Calculated properties

## CaSnSeO6 (space group P312)
PBEsol results
calculated bandgap energy: 2.33 eV

## tetragonal Zr₃V₂Zn (space group P4/mmm), using the Zr₃Ti₂Zn cell parameters
PBEsol results
D(E) averaged from about 0.2 eV below to about 0.2 eV above EF: 1.522 states/eV per atom

## monoclinic Pb₂MgSnSe₄ (space group P2/m)
HSE06 results
calculated bandgap energy: 0.15 eV

## trigonal CrW₂Ni₉ (space group P3̄m1)
PBEsol results
magnetic moment per atom: 0.45 Bohr magnetons per atom

## trigonal Sc₂GaN₃ (space group P3̄m1)
PET-OMAD-S (machine-learned potential) results
Hill-averaged shear modulus GH: 104.3 GPa
VRH Young's modulus: 267.8 GPa
stiffness matrix element C11: 403.0 GPa
stiffness matrix element C12: 125.6 GPa
stiffness matrix element C13: 100.2 GPa
stiffness matrix element C33: 401.0 GPa

## orthorhombic Na₂CuAs (space group Cmcm), ε_[001] = -2%, uniaxial
SevenNet-l3i5 (machine-learned potential) results
average volume per atom: 21.1 Å^3/atom

## orthorhombic Mg₃ZnO₄ (space group Cmmm), biaxial ε∥ = +1.2%, (001) plane
MS1 results
strain energy per atom: 3.153 meV atom⁻¹
mean in-plane stress (negative in compression): 4.250 GPa

## tetragonal BaMg₂AgGa (space group I4mm)
PET-MAD-S 1.6 (machine-learned potential) results
Hill-averaged shear modulus GH: 16.95 GPa
VRH Young's modulus: 44.70 GPa
stiffness matrix element C11: 61.03 GPa
stiffness matrix element C12: 26.52 GPa
stiffness matrix element C13: 35.82 GPa
stiffness matrix element C33: 51.84 GPa

## HfZr2TiO8 (space group Pm)
r²SCAN results
remark: without LO-TO splitting
highest Γ-point phonon frequency: 972 1/cm

## tetragonal Mg₂LaAg₂ (space group I4/mmm)
HSE03 results
calculated bandgap energy: 0.00 eV

## rhombohedral Ca₄As₂BrI (space group R3̄m), sheared by +3% between the [112̄0] and [11̄00] axes
PBEsol results
strain energy per atom: 1.972 meV atom⁻¹
shear stress τ: 0.737 GPa

## orthorhombic germanium(IV) sulfide (GeS₂) (space group Pna2₁), using the SiS₂ cell parameters
DSH results
calculated bandgap energy: 3.91 eV
experiment: unstrained GeS2 (phase not stated): band gap 3.4 eV

## cubic Cs₂NaTlF₆ (space group Fm3̄m)
r²SCAN results
cell parameter a: 8.992 Å
density: 5.547 g/cm^3
average distance from each atom to its closest neighbor: 2.393 Å
experiment: a = 8.995 Å (quoted from Schneider and Hoppe's 1970 synthesis paper)

## orthorhombic NbMo (space group Imma)
PBEsol results
D(E) averaged from about 0.2 eV below to about 0.2 eV above EF: 0.592 states/eV per atom
average Fermi velocity: 6.902 10⁵ m/s
Hill-averaged shear modulus GH: 86.66 GPa
VRH Young's modulus: 231.1 GPa
Drude ħω_p (rms average over x, y and z): 7.555 eV
⟨ρλ⟩ (orientational average): 7.094 10⁻¹⁶ Ω m²

## orthorhombic TiNb₆Ga (space group Amm2)
PBEsol results
D(E) averaged from about 0.2 eV below to about 0.2 eV above EF: 1.064 states/eV per atom
Hill-averaged shear modulus GH: 39.50 GPa
VRH Young's modulus: 109.8 GPa
VRH Poisson's ratio: 0.390
aggregate compressional wave velocity VP: 5.161 km s⁻¹
polycrystalline transverse sound velocity: 2.193 km s⁻¹

## rhombohedral InAlPSb (space group R3m)
SOGGA results
remark: doubtful: differences from other cells or methods may come from unequal k-meshes, smearings or other settings; without LO-TO splitting
highest Γ-point phonon frequency: 423 1/cm

## monoclinic K₄Pd₂TeSe₃ (space group Cm)
r²SCAN results
hole eff. mass (directional harmonic avg.): 1.788 mₑ
highest phonon frequency at q = 0 for the cell used in the calculation: 221.1 1/cm
enthalpy of mixing ΔH_mix from the Immm end members K₂PdSe₂ and K₂PdTe₂: 10.75 meV atom⁻¹

## Ca2Cu (space group I4/mmm)
PBEsol results
average Fermi velocity: 4.246 10⁵ m/s
Hill-averaged shear modulus GH: 15.35 GPa
VRH Young's modulus: 39.04 GPa
stiffness matrix element C11: 57.30 GPa
stiffness matrix element C12: 15.83 GPa
stiffness matrix element C13: 16.45 GPa

## tetragonal MgZr₃N₄ (space group I4/mmm)
LDA results
average volume per atom: 11.3 Å^3/atom

## KLiCdS2 (space group I-4m2)
PET-MAD-S 1.6 (machine-learned potential) results
remark: without LO-TO splitting
highest Γ-point phonon frequency: 340 1/cm

## tetragonal Ca₂La₄Sn₂CN (space group I4/mmm)
r²SCAN results
remark: doubtful: the cell and its end members may not have kept one structure
enthalpy of mixing ΔH_mix from the P4/mmm end members CaLa₂SnN and CaLa₂SnC: -9.113 meV atom⁻¹

## cubic NiGaP (space group F4̄3m)
SOGGA11 results
minimum optical phonon frequency ω_min at the Γ point (imaginary modes negative): 191.7 1/cm

## PdPtH6 (space group R-3), +1.6% biaxial strain in the (10-10) plane
r²SCAN results
c lattice constant: 11.71 Å
density: 7.329 g/cm^3
average distance from each atom to its closest neighbor: 1.682 Å
minimum first-shell distance around Pd: 1.719 Å
distance from palladium to the furthest atom in its first coordination sphere: 1.727 Å
lattice strain Δd/d0 of the (101̄0) planes: -1.100 %

## In2BP3 (space group I-4m2)
rev-vdW-DF2 results
calculated minimum vertical band gap: 0.273 eV

## trigonal Lu₃TeS₂ (space group P3̄m1)
LDA results
calculated bandgap energy: 0.00 eV

## rhombohedral In₃Al₂As₃Sb₂ (space group R3m), biaxial ε∥ = -1.5%, (101̄0) plane
HSE06 results
average volume per atom: 28.2 Å^3/atom

## tetragonal CuPt₄ (space group I4/m), biaxially strained by +1.6% in the (001) plane, cell otherwise fixed
r2SCAN+SOC results
D(E) averaged from about 0.2 eV below to about 0.2 eV above EF: 1.092 states/eV per atom
strain energy per atom: 11.44 meV atom⁻¹
mean in-plane stress (negative in compression): 7.565 GPa

## tetragonal ZrTaSi (space group P4/nmm)
PBEsol results
enthalpy of formation: -0.76 eV/atom

## ZnHg3S4 (space group Amm2), on the lattice of ZnHg3Se4
Stillinger-Weber (force field) results
remark: without LO-TO splitting
highest Γ-point phonon frequency: 448 1/cm

## orthorhombic AgBSSe (space group I2₁2₁2₁)
r2SCAN+D4 results
average volume per atom: 17.3 Å^3/atom

## orthorhombic Cs₂KMoBr₃F₃ (space group Fmm2)
LDA results
max. atomic spin moment ms: 1.542 Bohr magnetons

## Cd2Mg3S3Se2 (space group Imm2)
PET-OMAD-S (machine-learned potential) results
Hill-averaged shear modulus GH: 15.56 GPa
VRH Young's modulus: 42.54 GPa
VRH Poisson's ratio: 0.367
aggregate compressional wave velocity VP: 4.473 km s⁻¹
polycrystalline transverse sound velocity: 2.049 km s⁻¹
Debye temperature from elastic constants: 235.9 K